Simulation summary

## Hf$_2$ZrMoN$_4$ [P3m1], at 10 GPa
DFT (PBEsol) results
volume: 11.0 Å³/atom

## dimanganese silicate [Fd$\bar{3}$m]
SevenNet-l3i5 (machine-learned potential) results
remark: not the ground state
volume: 11.0 Å³/atom
experimental value: Mn2SiO4 (Pnma): volume 11.61 Å³/atom (diffraction)

## CsCl-type IrGa [Pm-3m]
r2SCAN meta-GGA results
formation energy: -0.45 eV/atom
experimental value: formation enthalpy -86.6 kJ/mol (298 K, direct synthesis calorimetry)

## HfSnO4 [Cmmm], -2.4% uniaxial strain along [100]
DFT (PBEsol) results
volume: 12.1 Å³/atom

## NaAgCl$_2$ [P4/mmm], biaxially strained by +2.4% in the (110) plane
DFT (PBEsol) results
lowest optical phonon at the zone centre (negative if imaginary): 45.30 cm⁻¹
mean electronic relative permittivity: 3.932
long-wavelength refractive index (mean over directions): 1.983

## LiNiGa$_2$ [Fm$\bar{3}$m]
DFT (PBEsol) results
remark: without LO-TO splitting
highest zone-center phonon: 428 cm-1

## LaBCO [Pmmm], [001] axis strained uniaxially by +1%
DFT (PBEsol) results
remark: doubtful
mean transverse strain: -0.250 %

## potassium germanium fluoride [P$\bar{3}$m1]
r2SCAN meta-GGA results
volume: 14.0 Å³/atom
experimental value: volume 14.13 Å³/atom (diffraction)

## gallium monosulfide [R$\bar{3}$m]
r2SCAN+D3(BJ)-ATM results
formation energy: -0.83 eV/atom
experimental value: GaS (P63/mmc): formation enthalpy -1.09 eV/atom (298 K, thermochemical tables)

## hcp Y [P63/mmc], at 6 GPa
DFT (PBE) results
density of states within about 0.2 eV of the Fermi level: 1.866 states/eV per atom

## Li$_8$Fe$_3$Pt$_3$Si$_2$ [R32]
DFT (PBE) results
largest spin moment on one atom: 2.340 μB

## InGaSc2N4 [P3m1], P3m1 order with 30% unlike pairs
MACE-MPA-0 (machine-learned potential) results
energy relative to the P3m1 order with 20% unlike pairs: -4.929 meV/atom

## tantalum(IV) carbide [P6$_3$/mmc]
CHGNet 0.3.0 (machine-learned potential) results
remark: without LO-TO splitting
highest zone-center phonon: 443 cm-1

## BaAlGe [P$\bar{6}$m2], biaxially strained by +1.5% in the (0001) plane
PBE+D3(BJ) results
volume: 28.3 Å³/atom

## Rb$_2$PtC$_2$ [P$\bar{3}$m1]
PET-OMat-S (machine-learned potential) results
volume: 27.1 Å³/atom
experimental value: volume 26.08 Å³/atom (diffraction)

## Ga$_3$PAs$_2$ [P6$_3$mc]
DFT (PBEsol) results
volume: 21.8 Å³/atom